Within PBEsol, As2BGa (space group P-4m2, #115) (+1% (001) biaxial strain) (remark: without LO-TO splitting) is found to have a highest Γ-point phonon frequency of 599 cm^-1.

Within PBE, BGa2P3 (space group P3m1, #156) (remark: without LO-TO splitting) is found to have a highest Γ-point phonon frequency of 708 cm^-1.

the lead magnesium selenide PbMgSe2 (space group R-3m, #166) was studied in PBEsol (remark: without LO-TO splitting), where its highest Γ-point phonon frequency equals 221 cm^-1.

CaCd2Sb2 (space group P-3m1) was studied in PBEsol (remark: without LO-TO splitting), where its highest Γ-point phonon frequency equals 164 cm^-1.

Within PET-OMAD-S (machine-learned potential), rock-salt titanium carbide (space group Fm-3m, #225) (at p = 3 GPa) (remark: without LO-TO splitting) is found to have a highest Γ-point phonon frequency of 525 cm^-1.

Within PBEsol, the Ti-Ga compound TiGa2 (space group I4/mmm, #139) (remark: without LO-TO splitting) is found to have a highest Γ-point phonon frequency of 225 cm^-1.

Within PBEsol, rock-salt calcium selenide (remark: without LO-TO splitting) is found to have a highest Γ-point phonon frequency of 182 cm^-1. As measured, CaSe (Fm-3m) has a highest zone-centre phonon of 168 cm⁻¹ (single crystal, infrared reflection).

anatase TiO2 (space group I41/amd) (at 3 GPa) was studied in PBEsol (remark: without LO-TO splitting), where its highest Γ-point phonon frequency equals 632 cm^-1. In experiments on TiO2 (anatase, I41/amd) at ambient pressure, the highest zone-centre phonon is 639 cm⁻¹ (powder, Raman).